## La2Fe2O3S2 (I4/mmm)
PBEsol results
volume: 15.5 Å³ per atom

## monoclinic ordered Hf0.25Zr0.75Se3 (Cm, #8), +1.5% [010] uniaxial strain
HSE06+D3 results
volume: 24.3 Å³ per atom

## trigonal Sn4Ru6Pd (P3m1, #156), under 6 GPa pressure
MACE-MPA-0 (machine-learned potential) results
volume: 16.6 Å³ per atom

## cubic Ga3Ti (Pm-3m, #221)
SCAN results
volume: 15.2 Å³ per atom
lab value: Ga3Ti (I4/mmm): volume 15.67 Å³/atom (diffraction)

## orthorhombic KFr3Br4 (Cmmm, #65), -3% [010] uniaxial strain
PET-MAD-S 1.6 (machine-learned potential) results
remark: doubtful: it relaxed to a cell whose proportions differ from the given one's by over 8%
volume: 46.8 Å³ per atom

## AgNiSn (F-43m)
rSCAN results
volume: 18.2 Å³ per atom

## trigonal TaHfSe3Te (P3m1, #156)
vdW-DF results
volume: 27.4 Å³ per atom

## orthorhombic Ni4PtCo2Fe (Pmmm, #47)
EAM (force field) results
volume: 11.3 Å³ per atom

## AuAsSe (P21/m), at 3 GPa
PET-OMat-S (machine-learned potential) results
volume: 20.3 Å³ per atom

## trigonal MoW2Se2Te4 (P3m1, #156)
rVV10 results
volume: 25.4 Å³ per atom

## CsCl-type MgO, under 8 GPa pressure
optB88-vdW results
volume: 9.0 Å³ per atom
lab value: MgO (Fm-3m) at ambient pressure: volume 9.34 Å³/atom (diffraction)

## monoclinic AsNO2F6 (C2/m, #12), under 1 GPa pressure
MACE-MPA-0+D3(BJ) (machine-learned potential) results
volume: 13.3 Å³ per atom

## Zr2InN (P63/mmc), +0.5% uniaxial strain along [0001]
HSE06 results
volume: 17.3 Å³ per atom

## monoclinic Al9Ag2Cu4 (C2/m, #12)
PBEsol results
volume: 14.7 Å³ per atom

## monoclinic C6H18BGaO (P21/c, #14)
optB88-vdW results
remark: doubtful: the cell isn't fully relaxed
volume: 8.6 Å³ per atom
lab value: volume 9.26 Å³/atom (190 K, diffraction)

## orthorhombic BiGaTe (Pnma, #62)
PET-OMat-S (machine-learned potential) results
remark: doubtful: it relaxed to a cell whose proportions differ from the given one's by over 8%
volume: 33.4 Å³ per atom